Calculated properties

Compound	Space group	Case	Method	Result	measured
ordered Mg₀.₅Zn₀.₅O	R3m, rhombohedral	-1.5% (0001) biaxial strain	PBEsol	a-axis lattice constant 3.180 Å; unit-cell parameter c 31.85 Å; density 4.346 g/cm3; average nearest-neighbor distance ⟨d_NN⟩ 1.959 Å; d_min(Zn–first shell) 1.961 Å; maximum first-shell Zn–neighbour separation r_max 1.969 Å	-
delafossite CuAlO₂	R3̄m, rhombohedral	-	HSE06	a-axis lattice constant 2.852 Å; unit-cell parameter c 16.95 Å; density 5.111 g/cm3; average nearest-neighbor distance ⟨d_NN⟩ 1.875 Å; mean Cu–neighbor distance (2 nearest neighbors) 1.865 Å	a = 2.86, c = 16.95 Å (delafossite), density = 5.104 g/cm³ (rhombohedral, X-ray)
PtAg₂	Cmcm, orthorhombic	-	r2SCAN	a-axis lattice constant 8.514 Å; lattice parameter b 4.994 Å; unit-cell parameter c 4.671 Å; density 13.74 g/cm3; average nearest-neighbor distance ⟨d_NN⟩ 2.775 Å	-
Ga₄In₂PSb₅	P3m1, trigonal	+2.4% (112̄0) biaxial strain	r2SCAN	a-axis lattice constant 4.426 Å; unit-cell parameter c 21.96 Å; density 5.217 g/cm3; average nearest-neighbor distance ⟨d_NN⟩ 2.651 Å; d_min(Sb–first shell) 2.678 Å; maximum first-shell Sb–neighbour separation r_max 2.866 Å	-
La₃SnO	Pm3̄m, cubic	-	r2SCAN	a-axis lattice constant 5.060 Å; density 7.066 g/cm3; average nearest-neighbor distance ⟨d_NN⟩ 2.740 Å; d_min(La–first shell) 2.530 Å; maximum first-shell La–neighbour separation r_max 2.530 Å	-
ordered Cd₀.₂₅Hg₀.₇₅S₀.₂₅Te₀.₇₅	Amm2, orthorhombic	+1.6% (001) biaxial strain	r2SCAN	a-axis lattice constant 4.597 Å; lattice parameter b 9.215 Å; unit-cell parameter c 12.51 Å; density 7.074 g/cm3; average nearest-neighbor distance ⟨d_NN⟩ 2.716 Å; d_min(S–first shell) 2.624 Å	-
KLiSe	P4/nmm, tetragonal	at 4.5 GPa	PBEsol	a-axis lattice constant 4.278 Å; unit-cell parameter c 6.863 Å; density 3.305 g/cm3; average nearest-neighbor distance ⟨d_NN⟩ 2.739 Å; d_min(Se–first shell) 2.527 Å; maximum first-shell Se–neighbour separation r_max 2.527 Å	KLiSe (P4/nmm) at ambient pressure: a = 4.517, c = 7.241 Å (diffraction)
YBi₃O₄Se₂	Amm2, orthorhombic	-1% (001) biaxial strain	r2SCAN	a-axis lattice constant 5.420 Å; lattice parameter b 5.420 Å; unit-cell parameter c 12.33 Å; density 8.601 g/cm3; average nearest-neighbor distance ⟨d_NN⟩ 2.453 Å; d_min(Se–first shell) 3.166 Å	-
Rh₃PtAl₄	Pmmm, orthorhombic	at 3 GPa	r2SCAN	a-axis lattice constant 3.177 Å; lattice parameter b 4.098 Å; unit-cell parameter c 8.193 Å; density 9.521 g/cm3; average nearest-neighbor distance ⟨d_NN⟩ 2.574 Å; d_min(Al–first shell) 2.557 Å	-
MgBiO₃	R3, rhombohedral	-	r2SCAN	a-axis lattice constant 5.542 Å; unit-cell parameter c 14.22 Å; density 7.411 g/cm3; average nearest-neighbor distance ⟨d_NN⟩ 2.101 Å	-
B₅PAs₃Sb	R3m, rhombohedral	-	r2SCAN	a-axis lattice constant 3.419 Å; unit-cell parameter c 41.92 Å; density 5.066 g/cm3; average nearest-neighbor distance ⟨d_NN⟩ 2.054 Å	-
BaHfBi₂	R3̄m, rhombohedral	+1% (0001) biaxial strain	r2SCAN	a-axis lattice constant 4.501 Å; unit-cell parameter c 23.68 Å; density 8.797 g/cm3; average nearest-neighbor distance ⟨d_NN⟩ 3.161 Å; d_min(Ba–first shell) 3.511 Å; maximum first-shell Ba–neighbour separation r_max 3.511 Å	-
Ga₂Sb	P6₃/mmc, hexagonal	-	r2SCAN	a-axis lattice constant 5.031 Å; unit-cell parameter c 6.013 Å; density 6.581 g/cm3; average nearest-neighbor distance ⟨d_NN⟩ 2.939 Å; d_min(Ga–first shell) 2.905 Å; maximum first-shell Ga–neighbour separation r_max 3.271 Å	-
ordered Hg₀.₄Zn₀.₆S₀.₄Te₀.₆	Imm2, orthorhombic	-	r2SCAN	a-axis lattice constant 4.227 Å; lattice parameter b 4.265 Å; unit-cell parameter c 30.22 Å; density 6.366 g/cm3; average nearest-neighbor distance ⟨d_NN⟩ 2.556 Å	-
Ga₄N₃As	P3m1, trigonal	-	r2SCAN	a-axis lattice constant 3.362 Å; unit-cell parameter c 11.26 Å; density 5.963 g/cm3; average nearest-neighbor distance ⟨d_NN⟩ 2.006 Å	-
Cu₅Ga	Cmmm, orthorhombic	-1% (001) biaxial strain	r2SCAN	a-axis lattice constant 3.622 Å; lattice parameter b 10.58 Å; unit-cell parameter c 3.711 Å; density 9.050 g/cm3; average nearest-neighbor distance ⟨d_NN⟩ 2.517 Å; d_min(Cu–first shell) 2.493 Å	-